crystal; symmetry; theory; result; expt.
ScGa2AlO6; R3; SevenNet-l3i5+D3(BJ) (machine-learned potential); "elastic modulus C44 84.47 GPa; ν_VRH 0.305; isotropic aggregate V_P 7.885 km s⁻¹; speed of sound (shear waves, polycrystal) 4.175 km s⁻¹; Debye temperature derived from elastic moduli 646.2 K"; -
B2 RuAl; Pm-3m; PBE; "elastic modulus C44 125.5 GPa; isotropically averaged Drude plasma energy 7.662 eV; orientation-averaged ρλ product 5.656 10⁻¹⁶ Ω m²; ν_VRH 0.277; isotropic aggregate V_P 6.657 km s⁻¹; speed of sound (shear waves, polycrystal) 3.696 km s⁻¹"; Poisson's ratio = 0.28 (polycrystal, experimental column of Table 8)
In3GaAs2Sb2; No. 115; MACE-MPA-0+D3(BJ) (machine-learned potential); "elastic modulus C44 30.91 GPa; ν_VRH 0.328; Vickers hardness H_V from an empirical formula 3.081 GPa; isotropic aggregate V_P 3.788 km s⁻¹; speed of sound (shear waves, polycrystal) 1.917 km s⁻¹; Debye temperature derived from elastic moduli 205.5 K"; -
BiTe; P-3m1; PBE+D3(BJ); "elastic modulus C44 39.23 GPa; ν_VRH 0.248"; -